Computed values

With DFT (r2SCAN), we obtain for tetragonal Ge1 S1 Th1 (I4/mmm, tetragonal) an electric field gradient (EFG) V_zz at thorium nuclei of 1.23 ×10²¹ V/m², a η_Q(Th) of 0.00, a magnitude of e²qQ/h at the Th site of 92.6 MHz, a highest Th NQR frequency of 27.8 MHz, an electric field gradient (EFG) V_zz at germanium nuclei of -19.6 ×10²¹ V/m² and a η_Q(Ge) of 0.54.
With DFT (r2SCAN), we obtain for orthorhombic ytterbium(III) sulfide (Pnma, orthorhombic) a DOS at the Fermi level of 0.81 per eV per atom.
With hybrid DFT (HSE06), we obtain for monoclinic Ge1 Li1 Sc1 Se3 (P21/m, monoclinic) a theoretical E_g of 1.64 eV.
Calculations on orthorhombic Mg1 Ni1 Sr1 (Immm, orthorhombic) with DFT (r2SCAN) yield an occupation n_3d per Ni atom of 9.2 and a mean energy of the filled nickel 3d states measured from the Fermi level of -1.32 eV.
With DFT (r2SCAN), we obtain for orthorhombic Al3 Ga4 La2 (Cmce, orthorhombic) a bare plasma frequency ω_pl of 3.49 eV, a root mean square (RMS) electron velocity on the Fermi surface of 5.09 ×10⁵ m/s, a ρ_0λ product of 22.2 ×10⁻¹⁶ Ω m², a lowest plasma frequency ω_p of 2.94 eV, an ω_p,max of 3.83 eV and a ρλ product along the best axis of 18.7 ×10⁻¹⁶ Ω m².
Calculations on monoclinic Ag2 Ba1 S2 Se2 Si1 (C2, monoclinic) with r2SCAN+rVV10 yield a Pugh's ratio B/G of 2.46, a compressional wave velocity of 3.66 km/s, a shear wave velocity of 1.88 km/s, a Debye sound velocity v_D of 2.10 km/s, a θ_D of 216 K and a lower limit of lattice thermal conductivity of 0.49 W m⁻¹ K⁻¹.
With DFT (r2SCAN), we obtain for monoclinic Au3 Fe2 Pd4 (C2/m, monoclinic) a total DOS at the Fermi energy calculated with SOC of 0.65 per eV per atom.
With r2SCAN+U, we obtain for triclinic Mn1 Ni2 O24 P6 V3 (P1, triclinic) a magnetic polarization J of 0.33 T.
With DFT (r2SCAN), we obtain for tetragonal Al1 La2 Pd4 Si3 (P-4m2, tetragonal) a width of the hyperbolic frequency range of 0.00 eV and an average interband ε₂ between 800 and 2500 nm of 32.
With DFT (r2SCAN), we obtain for Pt2CuB (Cmcm) an occupation n_5d per Pt atom of 8.9, a mean energy of the filled platinum 5d states measured from the Fermi level of -4.13 eV, an occupation n_3d per Cu atom of 9.7, a mean energy of the filled copper 3d states measured from the Fermi level of -2.85 eV, an occupation n_2p per B atom of 2.5 and a mean energy of the filled boron 2p states measured from the Fermi level of -5.68 eV.
Calculations on trigonal Ba3 Cr2 Np1 O9 (P-3m1, trigonal) with r2SCAN+U yield a magnetization M of 0.00 μB/atom.
Calculations on tetragonal Hf4 Zn1 Zr1 (P4/mmm, tetragonal) with DFT (r2SCAN) yield a mean net atomic charge of Hf from Bader analysis of 0.25 e, a mean net atomic charge of Zr from Bader analysis of 0.17 e and a mean net atomic charge of Zn from Bader analysis of -1.15 e.
With DFT (r2SCAN), we obtain for tetragonal Hf1 Ni1 Y1 (P4/nmm, tetragonal) a C_abs/V of a small sphere in water (400–700 nm) of 14 μm²/μm³ and a C_abs/V of a small sphere in water (700–1350 nm) of 5.4 μm²/μm³.
Calculations on Sc3Au5 (P-62m) with DFT (r2SCAN) yield a total DOS at the Fermi energy calculated with SOC of 0.49 per eV per atom.
Calculations on Li2ZnN2H2 (Pbcn) with DFT (r2SCAN) yield an effective mass of holes in the c direction of 0.51 mₑ, a hole effective mass along a of 1.5 mₑ and a m_h* along b of 1.8 mₑ.
With r2SCAN+U, we obtain for monoclinic Br8 Li2 Pu1 U1 (P2/m, monoclinic) a site-resolved magnetic moment (U) of 2.75 μB and a site-resolved magnetic moment (Pu) of 4.82 μB.
With DFT (r2SCAN), we obtain for orthorhombic Ag1 Al2 Au6 (Amm2, orthorhombic) a lightness (L*) of 88, a CIELAB a* of -1, a CIE 1976 b* coordinate of 5 and a colour coordinate C* (CIELAB) of 5.
With r2SCAN+U, we obtain for monoclinic La3Fe4CmO12 (Pm, monoclinic) a total magnetic moment of 7 μB per formula unit and a magnetic polarization J of 0.34 T.
Calculations on orthorhombic Ni1 Te2 V1 (Pmna, orthorhombic) with r2SCAN+rVV10 yield a cell volume per atom of 21.9 A^3/atom.
With r2SCAN+rVV10 shifted to the HSE06 gap, we obtain for monoclinic C7H8S (P21/c, monoclinic) a direct absorption onset at α = 1 μm⁻¹ of 4.85 eV, a theoretical offset of the absorption onset above the band gap of 0.13 eV, a direct absorption onset at α = 10 μm⁻¹ of 4.93 eV, an α at 589 nm (direct transitions only) of 0.00 per μm and a limiting efficiency of a 0.5-micrometre-thick solar cell based on the direct absorption spectrum of 0.0 %.
With r2SCAN+U, we obtain for monoclinic Mn2 O5 W1 (C2/c, monoclinic) an electron DOS mass m_de of 1.8 mₑ, a CB effective density of states at 300 K of 6.1e+19 cm^-3, an energy of the next same-spin conduction band above the lowest conduction band of 0.13 eV, an effective mass (holes) of 2.8 mₑ, a density-of-states mass m_d* for holes of 2.5 mₑ and a valence band effective density of states N_v at 300 K of 1e+20 cm^-3.
With DFT (r2SCAN), we obtain for hexagonal Fe1 Ga1 S7 Tb3 (P63, hexagonal) a cell volume per atom of 20.6 A^3/atom. Experiment gives it a volume of 20.47 Å³/atom (173 K, diffraction).
With DFT (r2SCAN), we obtain for hexagonal C2 P1 Sb1 Zr4 (P-6m2, hexagonal) a Zr 4d partial density of states at the Fermi level per eV per Zr atom of 0.64, a C 2p partial density of states at the Fermi level per eV per C atom of 0.16, a Sb 5s partial density of states at the Fermi level per eV per Sb atom of 0.049, a Sb 5p partial density of states at the Fermi level per eV per Sb atom of 1.02 and a P 3p partial density of states at the Fermi level per eV per P atom of 0.19.
With DFT (r2SCAN), we obtain for tetragonal La2 Mg1 Sn1 (P4/mmm, tetragonal) an occupation n_5d per La atom of 2.4, a mean energy of the filled lanthanum 5d states measured from the Fermi level of -1.51 eV, an occupation n_4f per La atom of 0.1, a mean energy of the filled lanthanum 4f states measured from the Fermi level of -0.98 eV, an occupation n_5s per Sn atom of 1.4 and a mean energy of the filled tin 5s states measured from the Fermi level of -7.14 eV.